DFT results

| Compound | Symmetry | Case | Method | Volume [Å³ per atom] | expt. |
|---|---|---|---|---|---|
| spinel Si3N4 | - | - | PET-OMat-S+D3(BJ) (machine-learned potential) | 8 | Si3N4 (P63/m): volume = 10.42 Å³/atom (diffraction) |
| BaSiO3 | Amm2 | +1% biaxial strain in the (001) plane | rigid-ion Morse (force field) | 14 | - |
| Sn2CGe | P-4m2 | - | DFT-PBEsol | 21 | - |
| AlBAs2 | P-6m2 | - | PBE+D3 | 23 | - |
| NaLaTi2O6 | I-42m | - | DFT-PBE | 12 | - |
| BiAlO3 | R3m | +1.2% (0001) biaxial strain | DFT (r2SCAN) | 11 | - |
| GeSc2Se2Te2 | P1 | - | DFT-PBEsol | 25 | - |
| ordered W0.75Mo0.25B2 | P3m1 | - | DFT-PBE | 9 | - |